Calculated properties

- Ti₃Mo₂Al (space group P4/mmm, no. 123), at 4 GPa: optB88-vdW electronic DOS in a window of about ±0.2 eV centered on the Fermi energy 1.040 states/eV per atom
- cubic Laves phase ZrFe₂, -0.5% biaxial strain in the (001) plane: r²SCAN electronic DOS in a window of about ±0.2 eV centered on the Fermi energy 0.534 states/eV per atom, DOS spin polarization near E_F -0.25 %, maximum atom-resolved spin moment 2.236 Bohr magnetons [measured: unstrained ZrFe2 (Fd-3m): ordered moment 2.11 μB (single crystal, for Fe, 4.2 K, polarized and unpolarized neutron diffraction)]
- Pt₇Al (space group Fm3̄m, no. 225), on the lattice of Hg7Al: r²SCAN electronic DOS in a window of about ±0.2 eV centered on the Fermi energy 2.061 states/eV per atom
- ZrIr₂Si (space group Cmcm, no. 63): r²SCAN electronic DOS in a window of about ±0.2 eV centered on the Fermi energy 0.559 states/eV per atom